Calculated properties

According to DFT (r2SCAN), ZnPd3Li2 [P4/mmm] has a volume per atom of 13.3 A^3/atom.
At the DFT (LDA) level, LuCaS2 [R-3m] shows a N(E) within ~0.2 eV of E_F of 0.300 states/eV per atom and an avg. Fermi velocity v_F of 7.295 10⁵ m/s.
At the optB86b-vdW level, AuV2 [C2/m] (-2.4% strain along the [001] axis, no transverse cell relaxation) shows a computed band gap of 0.00 eV.
At the PET-OMat-S (machine-learned potential) level, BiNa2CsBr6 [R3] ((0001) in-plane biaxial strain of -2.4%) shows an E_strain of 3.065 meV atom⁻¹ and a mean in-plane stress σ_∥ (positive = tensile) of -0.566 GPa.
At the rMS-RPBEl level, SrMg5Sb4 [P-3m1] shows a hole effective mass (harmonic mean over directions) of 0.217 m_e.
At the PBEsol+SOC level, Ga2NiRh3 [P-3m1] shows a N(E) within ~0.2 eV of E_F of 0.902 states/eV per atom, a maximum site-projected spin moment of 0.597 μB and a maximum on-site orbital magnetic moment (absolute value) of 0.080 μB.
At the DFT-PBEsol level, MnAlGe [I4mm] (remark: without LO-TO splitting) shows a top zone-centre optical mode of 402 cm⁻¹.
According to LAK, Pd4Nb [I4/m] has a N(E) within ~0.2 eV of E_F of 0.667 states/eV per atom.
At the vdW-DF-cx level, chalcopyrite CuInS2 [I-42d] (-3% biaxial strain in the (001) plane) (remark: doubtful: the gap is so narrow that the bands may be crossed or inverted) shows a computed minimum vertical band gap of 0.105 eV. Measurements on unstrained CuInS2 (chalcopyrite, I-42d) find a band gap of 1.53 eV.
At the hybrid DFT (HSE06) level, LaYS2 [P4/mmm] (remark: without LO-TO splitting) shows a top zone-centre optical mode of 303 cm⁻¹.
According to hybrid DFT (HSE06), MnS2 [R-3m] (+2.4% biaxial strain in the (0001) plane) has a computed band gap of 0.37 eV. Measurements on unstrained MnS2 (Pa-3) find a band gap of 2.0 eV (approximate value quoted from Zhou et al.).
At the DFT-PBEsol level, Li4Rb4TeSe3 [I4mm] shows an average high-frequency dielectric constant of 4.316, a directionally averaged long-wavelength refractive index of 2.078 and a refractive index difference n_e − n_o of -0.067.
According to hybrid DFT (HSE06), NiHfP [P-6m2] has a N(E) within ~0.2 eV of E_F of 0.426 states/eV per atom and an avg. Fermi velocity v_F of 5.314 10⁵ m/s.
At the DFT-PBEsol level, BaNa2HfSe3S [Cm] shows a lowest zone-centre optic mode frequency (negative when imaginary) of 48.10 cm⁻¹, an average high-frequency dielectric constant of 5.611 and a directionally averaged long-wavelength refractive index of 2.369.
At the PBEsol0 level, HfTi2SiO8 [Cmm2] (at 3 GPa) shows a computed band gap of 4.13 eV.
At the hybrid DFT (HSE06) level, In2CdPd9 [P-3m1] (remark: without LO-TO splitting) shows a top zone-centre optical mode of 193 cm⁻¹.